Calculated properties

According to r2SCAN, CsOs2O6 (Fd-3m) (-3% biaxial strain in the (001) plane) has a volume of 14.2 Å³/atom.
According to SevenNet-0 (machine-learned potential), LuIn3 (Pm-3m) has a volume of 24.6 Å³/atom. Measurements on it find a volume of 23.59 Å³/atom (diffraction).
According to MACE-MPA-0 (machine-learned potential), MnFe2Co2 (Fmmm) (remark: doubtful: it relaxed to a cell whose proportions differ from the given one's by over 8%) has an arithmetic mean of the Voigt and Reuss shear moduli of 69.51 GPa, a Young's modulus (Voigt–Reuss–Hill average) of 181.9 GPa, a polycrystalline Poisson's ratio ν (Hill average) of 0.308, a polycrystalline longitudinal sound velocity of 5.506 km s⁻¹, a polycrystalline transverse sound velocity of 2.899 km s⁻¹ and a Debye temperature from elastic constants of 428.5 K.
According to PBEsol, VScLa2 (Pmm2, #25) has a magnetization M of 0.76 Bohr magnetons per atom.
At the PBEsol level, VMoN2 (P4/mmm, #123) (at 15 GPa) shows a relative change in volume ΔV/V0 of -3.849 %.
According to PBEsol, 4H-SiC (P63mc) (+1% biaxial strain in the (10-10) plane, other dimensions held) has a static dielectric constant κ of 10.7. Experimentally, unstrained SiC (4H, P63mc) has a static permittivity of 9.7 (300 K).
According to PBE, beta-sodium disulfide (P63/mmc, #194) (at 4 GPa) (remark: without LO-TO splitting) has a highest-frequency Γ mode without LO–TO splitting of 447 cm^-1. In the lab, NaS (P63/mmc) at ambient pressure shows a highest zone-centre phonon of 450 cm⁻¹ (powder, Raman).
At the SevenNet-l3i5 (machine-learned potential) level, Ni2RuPtSi4 (Pm, #6) (remark: without LO-TO splitting) shows a highest-frequency Γ mode without LO–TO splitting of 392 cm^-1.
At the PET-OMAD-S (machine-learned potential) level, Zn2CdMgO4 (P3m1, #156) (uniaxial strain ∥ [11-20]: +2%, transverse dimensions constant) shows a total energy per atom referenced to zero strain of 2.572 meV per atom and a uniaxial stress (tension positive) of 3.165 GPa.
At the LDA level, a 2D sheet of GeSSe (remark: doubtful) shows a vacuum work function of 6.00 eV.
According to PBE, ZnPdLa4O8 (C2/m, #12) (remark: doubtful: the gap is so narrow that the bands may be inverted) has an electron effective mass of 0.64 mₑ.
At the SevenNet-l3i5 (machine-learned potential) level, TaGeSi (P4/mmm) shows a volume of 15.4 Å³/atom.